formula; space group; case; theory; remark; work function [eV]; measured
Y2GaSn2As (0 1 0); Amm2, #38; 6.6 Å thick; PBE; -; 3.78; -
CrO2; -; (001)-oriented film, ca. 7 Å thick, outermost oxygen exchanged for sulfur; PBEsol; -; 5.35; -
Sr2N (11-20); R-3m, #166; 3.8 Å thick; PBEsol; -; 1.88; -
ordered NiSe0.5Te0.5; R3m, #160; nanosheet, number of layers: 2; optB88-vdW; doubtful; 4.98; -
CoPtAl2 (1 1 0); P4/mmm, #123; 8.5 Å thick; PBE; -; 4.86; -
ordered PtSe1.75Te0.25; Cm, #8; nanosheet, number of layers: 2; optB88-vdW; doubtful; 5.02; -
ReSTe (0 0 1); F-43m, #216; 10.0 Å thick; LDA; -; 4.75; -
VSnSe4; P2/m, #10; nanosheet, number of layers: 2; PBE+D3(BJ); -; 5.42; -
AuCuSnBi (11-20); P3m1, #156; 4.4 Å thick; r²SCAN; doubtful; 4.37; -
ZrNiSi2 (0 1 0); Pmn21, #31; 11.3 Å thick; PBEsol; -; 3.37; -
Tl; -; (0001)-oriented film, ca. 14 Å thick, outermost thallium exchanged for cadmium; LDA; -; 4.21; -
body-centered cubic Mo (1 1 0); -; 11.1 Å thick; PBE; -; 4.50; work function = 4.95 eV ((110) face)